Computed values

According to HSE06, Ba₂OTe (space group P4/nmm) has a calculated minimum direct band gap of 1.61 eV and a calculated band gap including spin-orbit coupling of 1.42 eV. When it is measured, the optical gap is 3.0 eV (approximate value) and the optical gap is 2.93 eV (for light polarised perpendicular to c, at an unstated temperature, by optical absorption, on a thin flake of a single crystal).
According to r²SCANh, Ni5O6 (space group C2/m) has a calculated minimum direct band gap of 1.41 eV, a ρ_calc of 6.22 g/cc and a decomposition energy ΔEd (compound minus competing phases) of 52 meV per atom.
According to HSE06, Be₂Ge₂AsP₃ (space group C2) has a calculated minimum direct band gap of 1.81 eV.
At the HSE06 level, Cs₂CdSnTe₄ (space group I-42m) shows a calculated minimum direct band gap of 2.10 eV.
At the HSE06 level, SrCeN2 (space group R-3m) shows a calculated minimum direct band gap of 2.12 eV.
At the HSE06 level, Sr₃Sn₂O₇ (space group Cmcm) shows a calculated minimum direct band gap of 4.21 eV.
According to r2SCAN, hexagonal gallium(III) nitride (without spin polarization) has a calculated minimum direct band gap of 2.35 eV. Measurements on GaN (P63mc) find a band gap of 3.44 eV (direct).
According to HSE06, andalusite (Al₂SiO₅) has a calculated minimum direct band gap of 6.86 eV, a ρ_calc of 3.15 g/cc and a decomposition energy ΔEd (compound minus competing phases) of -3 meV per atom. In the lab, it shows a band gap of 9.2 eV (andalusite, 300 K, normal-incidence specular reflectance) and a density of 3.2 g/cm³ (andalusite).
According to HSE06, calcite-type aluminium orthoborate (space group R-3c) has a calculated minimum direct band gap of 8.07 eV.
At the HSE06 level, LiCaAsO₄ (space group Cmcm) shows a calculated minimum direct band gap of 5.60 eV.
At the r²SCAN+U level, SrMn₂F₆ (space group Pnma) shows a calculated minimum direct band gap of 4.17 eV.
At the r²SCAN+D4 level, C12N2Br2F8 (space group P21/c) shows a calculated minimum direct band gap of 2.05 eV.
According to HSE06, alpha-zinc dichloride has a calculated minimum direct band gap of 5.66 eV.
According to HSE06, Ca₂GaGeN (space group P2₁/m) has a calculated minimum direct band gap of 1.29 eV.
According to HSE06, BaMg₂P₂ (space group P-3m1) has a calculated minimum direct band gap of 2.50 eV and a calculated band gap including spin-orbit coupling of 1.76 eV.
At the HSE06 level, BaZr₂F₁₀ (space group C2/c) shows a calculated minimum direct band gap of 8.30 eV and a calculated band gap including spin-orbit coupling of 8.29 eV.
At the HSE06 level, Sr₅Si₂N₆ (space group C2/c) shows a calculated minimum direct band gap of 2.64 eV.
According to HSE06, SrCa₂N₂ (space group P-3m1) has a calculated minimum direct band gap of 2.94 eV.
According to HSE06, C₆H₃N₂SBr (space group P-1) has a calculated minimum direct band gap of 3.31 eV.
According to HSE06, Na2MgH4 (space group I4/mmm) has a calculated minimum direct band gap of 5.09 eV.
According to HSE06, SrLa₂Sc₂O₇ (space group I4/mmm) has a calculated minimum direct band gap of 5.11 eV, a ρ_calc of 5.55 g/cc and a decomposition energy ΔEd (compound minus competing phases) of 44 meV per atom.
At the HSE06 level, (CH6N3)(N3O4) (space group P-1) shows a calculated minimum direct band gap of 3.97 eV.
According to r²SCAN+rVV10, rhombohedral GST427 has a calculated minimum direct band gap of 0.27 eV.
At the HSE06 level, Ba₃(PO₄)₂ (tribarium phosphate) (space group R-3m) shows a calculated minimum direct band gap of 7.10 eV.